Simulation summary

According to rev-vdW-DF2, trigonal ordered WS0.75Se1.25 in P3m1, No. 156 (+2.25% strain applied along the [0001] axis) has a cell volume per atom of 20.0 A^3/atom.
According to PET-OMat-S+D3(BJ) (machine-learned potential), InTe in C2/m has a cell volume per atom of 30.5 A^3/atom. Measurements on InTe (Fm-3m) find a volume of 29.22 Å³/atom (diffraction).
According to PET-OMat-S (machine-learned potential), Cr3TaNb2C6 in P-6 has a cell volume per atom of 10.9 A^3/atom.
According to vdW-DF, rhombohedral Sn2Si3CGe4 in R3m, No. 160 (P = 6 GPa) has a cell volume per atom of 22.1 A^3/atom.
At the rev-vdW-DF2 level, tetragonal ZnPbO2 in P4mm, No. 99 (-2% strain applied along the [100] axis) shows a cell volume per atom of 16.4 A^3/atom.
According to GGA-PBEsol, orthorhombic ordered Sn0.5Ge0.25Si0.25O2 in Cmm2, No. 35 (under biaxial strain of +1.5% in the (010) plane) has a cell volume per atom of 10.6 A^3/atom.
At the revPBE level, orthorhombic ZnGeN2 in Pna21 shows a cell volume per atom of 11.9 A^3/atom. When it is measured, the volume is 11.40 Å³/atom (diffraction).
According to GGA-PBEsol, LiInW2O8 in C2/c has a cell volume per atom of 11.5 A^3/atom. Experimentally, LiInW2O8 (C2/c) has a volume of 11.47 Å³/atom (293 K, diffraction).
According to GGA-PBEsol, rhombohedral AgCu7O4 in R-3m, No. 166 has a cell volume per atom of 13.2 A^3/atom.
At the r²SCAN level, rhombohedral Cs2CdSeSO6 in R3m, No. 160 (P = 4.5 GPa) shows a cell volume per atom of 16.8 A^3/atom.
According to GGA-PBEsol, wurtzite InSb in P63mc has a cell volume per atom of 34.7 A^3/atom. Experiment gives InSb (F-43m) a volume of 33.85 Å³/atom (diffraction).
According to MACE-MPA-0 (machine-learned potential), Ca2Zn3O5 in Immm (at 4 GPa) has a cell volume per atom of 11.9 A^3/atom.
At the PBE+D3(BJ) level, Ge2CO2 in I-4m2 (+0.5% biaxial strain in the (001) plane) shows a cell volume per atom of 12.2 A^3/atom.
According to rigid-ion Morse (force field), SnSiO4 in P2 (+1.5% uniaxial strain along [010]) has a cell volume per atom of 16.3 A^3/atom.
At the GGA-PBEsol level, Na4Mn4PAs3 in P4mm (-0.8% biaxial strain in the (100) plane) shows a cell volume per atom of 18.3 A^3/atom.
According to GGA-PBEsol, tetragonal Fe2CoNi in I-4m2, No. 119 has a cell volume per atom of 10.8 A^3/atom.